Calculated properties

CuZn2AlS4 [#121]; r2SCAN+rVV10; rigidity modulus: 36 GPa; Young's modulus: 96 GPa
Li4CdIn3 [#229]; r2SCAN+rVV10; E_form: -0.3 eV/atom
CaAs2O6 (10-11) surface [#162]; r2SCAN meta-GGA; valence band maximum below the vacuum level: 7.4 eV
BiScTe3 [P2/m], (001) surface; r2SCAN+rVV10; valence band maximum below the vacuum level: 5.8 eV
SmZrF7 [#4]; r2SCAN meta-GGA; frequency of the highest optical mode at q = 0 neglecting LO–TO splitting: 633 1/cm; phonon frequency ω of the strongest Raman-active mode with 120 < ω < 400 cm⁻¹: 268 1/cm; absolute Raman efficiency of the dominant line in the 120–400 cm⁻¹ window: 5.8 10⁻⁹ per cm and steradian; integrated intensity of the strongest Raman peak between 120 and 400 cm⁻¹ relative to the whole spectrum: 11 %; total Raman scattering efficiency in the 120–400 cm⁻¹ range (excluding LO modes): 26.8 10⁻⁹ per cm and steradian
ErMgTl [#189]; r2SCAN meta-GGA; E_form: -0.4 eV/atom
Cd2ZnSe3 [#44]; HSEsol; calculated minimum direct energy gap: 1.61 eV; calculated band gap with SOC: 1.49 eV; crystallographic density Dx: 5.63 g/cm³; formation energy with respect to competing phases: 8 meV atom⁻¹ [observed: Cd2ZnSe3 (alloy, P63mc): band gap 1.99 eV (295 K, photoluminescence)]
In3CrO6 [#148]; r2SCAN+U; rigidity modulus: 72.1 GPa; Young's modulus: 191 GPa
CaMgSb2 [#62]; r2SCAN meta-GGA; rigidity modulus: 27 GPa; Young's modulus: 66 GPa
chalcopyrite CdSiAs2 [I-42d], temperature: 300; DFT (PBEsol); κ_lat,c (300 K, BTE, PBEsol): 5.89 W/(m K)
MgZnTeSe (11-20) surface [#160]; r2SCAN+rVV10; valence band maximum below the vacuum level: 5.7 eV
Cu2Zn3(AsO4)4 [#1]; AMSET without the carriers' screening of phonons (r2SCAN's bands fitted to HSE06's, with spin-orbit coupling); AMSET electron drift mobility at T = 900 K: 0.0 cm²/(V s); (S²σ)_max (n-type, T = 900 K, AMSET): 0.3 μW/(cm K²); Seebeck coefficient calculated with AMSET at 900 K and an electron concentration of 10¹⁹ cm⁻³: -595 uV/K; peak n-type ZT at 900 K with an assumed lattice thermal conductivity: 0.03; electron mobility μe at 900 K along the second-highest-mobility axis (AMSET): 0.0 cm²/(V s); intrinsic electron–polar-phonon scattering rate at 900 K: 1410.5 per ps